Calculated properties

PBE0@PBE predicts that SnSi<sub>2</sub>HfO<sub>8</sub> [Pmmm] has a theoretical bandgap of 4.6 eV.

HSE06+D3(BJ)-ATM gives LiAuO [I4/mmm] a theoretical bandgap of 1.9 eV.

LDA predicts that the (100) surface plane of NaAg<sub>2</sub>SbS<sub>4</sub> [I-42m] (t<sub>film</sub> = 6.1 Å) has a theoretical bandgap of 1.3 eV.

LDA gives InGaAlAs<sub>3</sub> [P3m1] (remark: doubtful: the gap is so narrow that the bands may be crossed or inverted) a theoretical bandgap of 0.1 eV.

SCAN predicts that a slab model of the (001) surface of TiGeSi (~9 Å thick, indexed on the ordered crystal's axes) has a theoretical bandgap of 0.0 eV.

PW91 gives the (0001) surface of α-Ti [P63/mmc] (9.3 Å film) a theoretical bandgap of 0.0 eV. In experiments on bulk Ti (P63/mmc), the band gap is 0 eV (a metal, no gap).

HSE gives the (110) surface of CdO [F-43m] (7.3 Å film) a theoretical bandgap of 1.8 eV. In experiments on bulk CdO (Fm-3m), the optical gap is 2.3 eV (direct).

HSE06@PBE predicts that the (11-20) surface of GaAlO3 [R3c] (9.8 Å film) has a theoretical bandgap of 4.0 eV. When GaAlO3 (alloy, R-3c) is measured, the band gap is 6.45 eV (film, XPS energy-loss onset).

LDA predicts that the (0001) surface plane of Sc<sub>3</sub>Al [P6<sub>3</sub>/mmc] (t<sub>film</sub> = 9.9 Å) has a theoretical bandgap of 0.0 eV.

PBE0@PBE gives zinc-blende InP [F-43m] a theoretical bandgap of 1.8 eV. As measured, it has a band gap of 1.34 eV (zinc blende, 300 K).

r²SCAN predicts that a freestanding sheet of CdI2-type iron diiodide (4 layers thick) (remark: not the ground state) has a theoretical bandgap of 0.0 eV.

HSE06@PBE predicts that the (010) surface plane of Ga<sub>2</sub>GeSiO<sub>7</sub> [Cm] (t<sub>film</sub> = 4.1 Å) has a theoretical bandgap of 3.5 eV.

HSE06@PBE predicts that Cd4SeTe3 [Pm] has a theoretical bandgap of 1.2 eV.

GGA-PBEsol predicts that K<sub>6</sub>Au<sub>2</sub>Si<sub>5</sub>Ge<sub>3</sub> [Pm] has a theoretical bandgap of 0.7 eV.

GGA-PBE gives the (100) surface plane of GaSn [I-4m2] (t<sub>film</sub> = 16.6 Å) a theoretical bandgap of 0.0 eV.

GGA-PBEsol predicts that MgCdTeSe [I2<sub>1</sub>2<sub>1</sub>2<sub>1</sub>] (remark: doubtful) has a theoretical bandgap of 1.2 eV.

GGA-PBEsol predicts that the (010) surface of Pb2STe [C2/m] (17.6 Å film) has a theoretical bandgap of 0.7 eV.

GGA-PBEsol gives the (11-20) surface plane of GaAlNP [P3m1] (t<sub>film</sub> = 3.5 Å) a theoretical bandgap of 2.5 eV.

PBE0@PBE predicts that the (100) surface plane of tetragonal hafnium dioxide (t<sub>film</sub> = 10.8 Å) has a theoretical bandgap of 6.4 eV. Experimentally, bulk HfO2 (P21/c) has a band gap of 5.9 eV.

HSE gives ordered Si<sub>0.5</sub>Ge<sub>0.5</sub>O<sub>2</sub> [C222<sub>1</sub>] a theoretical bandgap of 6.3 eV.

HSE06@PBE predicts that a freestanding sheet of ordered WSe<sub>1.5</sub>Te<sub>0.5</sub> [C2/m] (2 layers thick) has a theoretical bandgap of 1.5 eV.

GGA-PBE gives the (11-20) surface plane of NaCrSe<sub>2</sub> [R-3m] (t<sub>film</sub> = 7.4 Å) (remark: doubtful: the gap is so narrow that the bands may be crossed or inverted) a theoretical bandgap of 0.1 eV.

GGA-PBEsol predicts that MgScGaC<sub>2</sub> [P-4m2] has a theoretical bandgap of 0.1 eV.

HSE gives InScO<sub>3</sub> [R3c] a theoretical bandgap of 4.2 eV.